Simulation summary

DFT (r2SCAN) run on rock-salt SnTe in Fm-3m, -3% biaxial strain in the (001) plane finished: calculated band gap = 0.00 eV [experimental value: unstrained SnTe (Fm-3m): band gap = 0.18 eV]
PET-OMAD-S (machine-learned potential) run on In3Ga2AlAs6 in C222 finished: shear modulus (Hill average) = 29.07 GPa, Young's modulus (Hill average) = 74.82 GPa, Poisson's ratio (Hill average) = 0.287, Vickers hardness (empirical estimate) = 4.389 GPa, longitudinal speed of sound in a polycrystal = 4.315 km/s, transverse speed of sound in a polycrystal = 2.358 km/s
PBEsol+SOC run on trigonal ordered CuS0.5Se0.5 in P3m1 finished: density of states within about 0.4 eV of the Fermi level = 0.351 states/eV per atom
DFT (PBEsol) run on zinc-blende Si0.5Ge0.5, +1.2% biaxial strain parallel to (110) (remark: without LO-TO splitting) finished: highest zone-center phonon = 402 cm-1 [experimental value: Si0.5Ge0.5 (diamond-type random alloy, Fd-3m): highest zone-centre phonon = 490 cm⁻¹ (film, 300 K, Raman scattering)]
DFT (PBE) run on VNiSi in F-43m finished: magnetic moment = 0.30 μB/atom
MACE-MPA-0+D3(BJ) (machine-learned potential) run on monoclinic SSeSn in P21/m, -0.8% biaxial strain parallel to (100) finished: energy relative to the unstrained cell = 1.408 meV/atom, mean in-plane stress, positive in tension = -1.212 GPa
rev-vdW-DF2 run on hexagonal ordered W0.5Mo0.5Se2 in P-6m2 finished: lowest optical phonon at the zone centre (negative if imaginary) = 23.46 cm⁻¹
DFT (PBE) run on monoclinic ordered In0.5Al1.5O3 in Cm finished: hole mass (harmonic mean over directions) = 5.545 m_e
MACE-MPA-0 (machine-learned potential) run on TaNb3C4 in Cmmm, +1% biaxial strain in the (001) plane finished: volume = 11.5 Å³/atom
DFT (PBE) run on monoclinic BIn3P6Y2 in Cm finished: electron effective mass = 0.32 m_e
DFT (PBE) run on orthorhombic ordered Hf0.25Zr0.75O2 in Pmmm, P = 6 GPa finished: calculated band gap = 3.42 eV
SevenNet-0 (machine-learned potential) run on Ge3Si5 in R3m finished: formation energy = -0.01 eV/atom
DFT (PBEsol) run on low cristobalite (O2Si), +3.6% biaxial strain parallel to (001) (remark: without LO-TO splitting) finished: highest zone-center phonon = 1200 cm-1 [experimental value: unstrained O2Si (P41212): highest zone-centre phonon = 1196 cm⁻¹ (powder, infrared spectroscopy)]
DFT (PBEsol) run on MnFe2Pd2Ni7 in P4mm, +2% biaxial strain in the (001) plane finished: lattice constant a = 3.670 Å, lattice constant c = 10.39 Å, density = 9.378 g/cm³, mean distance to the nearest neighbour = 2.491 Å, shortest distance from Fe to its first shell of neighbours = 2.434 Å, longest distance from Fe to its first shell of neighbours = 2.595 Å
DFT (r2SCAN) run on tetragonal strontium hafnium tin oxide (Sr3Hf2SnO9) in P4/mmm finished: volume = 13.7 Å³/atom
DFT-LDA run on HgTi3 in Pm-3m finished: volume = 16.4 Å³/atom [experimental value: volume = 18.07 Å³/atom (diffraction)]